Simulation summary

With revPBE, we obtain for YSeH (P-6m2) (+0.5% biaxial strain in the (0001) plane) a volume of 17.1 Å³ per atom.

With PBEsol, we obtain for HfVN2 (P-6m2) (+1.2% biaxial strain in the (0001) plane) a volume of 10.0 Å³ per atom.

With WC, we obtain for SnPb2S3 (Immm) ((001) biaxial strain, ε = +1.5%) a volume of 25.4 Å³ per atom.

Calculations on ζ′-Au5Sn (uniaxial strain ∥ [1-100]: -4.5%) with PET-OMat-S (machine-learned potential) yield a volume of 18.8 Å³ per atom. Experiment gives unstrained Au5Sn (R32) a volume of 17.88 Å³/atom (diffraction).